Simulation summary

[HSE06] Ge₅Si₃ [R3m, No. 160]: volume per atom = 21.8 Å³ per atom
[r2SCAN] intermetallic ScGa₃ [Fm3̄m, No. 225]: volume per atom = 18.2 Å³ per atom [experiment: ScGa3 (Pm-3m): volume = 17.17 Å³/atom (diffraction)]
[MS1] L11 PtCu: volume per atom = 13.2 Å³ per atom
[WC] vacancy-ordered double perovskite Rb₂PdCl₆: volume per atom = 26.5 Å³ per atom [experiment: volume = 27.69 Å³/atom (diffraction)]
[PBEsol] Cs₄AuCuAs₂ (cesium gold copper arsenide) [C2/m, No. 12], at 2 GPa: volume per atom = 31.1 Å³ per atom
[PBEsol] CrRu2 [I4/mmm]: volume per atom = 12.8 Å³ per atom
[SevenNet-l3i5 (machine-learned potential)] intermetallic MnCo₄Cd₂In [Pmmm, No. 47] (remark: doubtful: it relaxed to a cell whose proportions differ from the given one's by over 8%): volume per atom = 14.7 Å³ per atom
[PBEsol] Ca₂LaTaO₆ (calcium lanthanum tantalum oxide) [C2/m, No. 12]: volume per atom = 14.1 Å³ per atom
[PET-MAD-S 1.6 (machine-learned potential)] KTe (potassium telluride) [Pbam, No. 55], -1.6% biaxial strain in the (001) plane: volume per atom = 34.8 Å³ per atom [experiment: unstrained KTe (P63/mmc): volume = 42.70 Å³/atom (diffraction)]
[PBEsol] Au2SbTe [P-6m2]: volume per atom = 23.6 Å³ per atom
[PET-OMat-S (machine-learned potential)] Cs₂MgTiTe₄ (cesium magnesium titanium telluride) [I4̄2m, No. 121]: volume per atom = 40.3 Å³ per atom
[LDA] Ca₂CuO₃ (calcium copper oxide) [Immm, No. 71]: volume per atom = 11.8 Å³ per atom [experiment: volume = 12.56 Å³/atom (diffraction)]
[r2SCAN+rVV10] Cd₂Ge₂AsP₃ [C2, No. 5], -1% uniaxial strain along [100]: volume per atom = 22.8 Å³ per atom
[r2SCAN+SOC] Zr₂InN MAX phase, +1.5% uniaxial strain along [0001]: volume per atom = 17.6 Å³ per atom
[rVV10] rock salt GeS [Fm3̄m, No. 225]: volume per atom = 20.9 Å³ per atom [experiment: GeS (Pnma): volume = 20.48 Å³/atom (diffraction)]
[PBEsol] intermetallic Ti₅WIn₂ [I4/mmm, No. 139]: volume per atom = 17.2 Å³ per atom
[PBEsol] BaPbMgO₂Br₂ [Cm, No. 8]: volume per atom = 22.7 Å³ per atom
[PBEsol] intermetallic Ir₂Ru [Immm, No. 71]: volume per atom = 13.8 Å³ per atom
[PBEsol] intermetallic Au₂AgCuIn₂ [C2, No. 5]: volume per atom = 18.0 Å³ per atom
[PET-OMat-S (machine-learned potential)] CuNb₂Sb₃ (copper niobium antimonide) [P4̄m2, No. 115]: volume per atom = 20.1 Å³ per atom
[HSE06] BaMnGa2Ge [P4/mmm], +1.2% biaxial strain in the (100) plane: volume per atom = 20.9 Å³ per atom
[r2SCAN+D4] RbCaSbI₆ [P312, No. 149], +0.75% biaxial strain in the (0001) plane: volume per atom = 47.3 Å³ per atom
[PBEsol] Cs3SO4F [P-43m]: volume per atom = 22.7 Å³ per atom
[MACE-MPA-0 (machine-learned potential)] lithium niobate-type MgTiO₃: volume per atom = 10.6 Å³ per atom [experiment: MgTiO3 (R-3): volume = 10.25 Å³/atom (diffraction)]